{"formula": "bcc V", "xc": "PBEsol", "average volume per atom [Å³/atom]": 13.0, "measured": "volume 13.82 Å³/atom (diffraction)"}